Formula  Space group  System  measured  Functional  Remark  Result
SnGeSi2O8  Pm  fluorine-for-oxygen substitution (site 4 of 8), F doping level: 6.25%  -  r²SCAN  -  lattice constant a 4.399 Å; lattice constant b 2.896 Å; lattice constant c 9.029 Å; mean distance from the doped site to its 3 nearest neighbours 2.035 Å; change in volume per atom 4.077 %
Mg3CdO4  P-43m  -  -  HSE03  doubtful: it includes the strain energy of another functional's geometry  energy of mixing from CdO and MgO in the F-43m structure 9.499 meV/atom
Na2NBr  P-6m2  C substituting for N, 1 in 8  -  GGA-PBEsol  -  density of states within about 0.4 eV of the Fermi level 0.268 states/eV per atom
In9AlGa2Te3Se9  P31m  -  -  LDA  doubtful: it includes the strain energy of another functional's geometry  energy of mixing from In3GaTeSe3 and In3AlTeSe3 in the P3m1 structure -0.563 meV/atom
InGaS3  R3c  Pb substituting for Ga, 1 in 8  -  AM05  doubtful  net spin moment of the cell 0.219 μB; largest spin moment on one atom 0.030 μB
ZrSiO4 (zirconium silicate)  I41/amd  (110) slab, 7.0 Å slab  -  LDA  -  electron affinity 3.85 eV
La2SSe2  P-6m2  neutral lanthanum vacancy (3-fold site), 35-atom supercell  -  GGA-PBE  -  mean outward shift of the defect site's first shell of neighbours -0.231 Å; largest shift of a host atom 0.445 Å
Cd6S3Te2Se  P31m  -  -  GGA-PBE  -  volume 29.8 Å³ per atom
CuPt-ordered InGaAs2  R3m  (11-20) slab, 12.5 Å slab  -  r²SCAN+D4  doubtful: it includes the strain energy of another functional's geometry  surface energy 0.68 J/m²
Mn3AgN  C222  -  Mn3AgN (Pm-3m): ordered moment 3.1 μB (powder, for Mn, 4.2 K, neutron diffraction)  GGA-PBEsol  -  density of states within about 0.4 eV of the Fermi level 0.818 states/eV per atom; largest spin moment on one atom 2.495 μB
CuMnAs  P4/nmm  (100) slab, 5.3 Å slab  -  GGA-PBE  not the ground state  net moment 1.16 μB per atom
Pd2Au  Cmcm  (001) slab, 4.0 Å slab  -  revPBE  -  work function 5.02 eV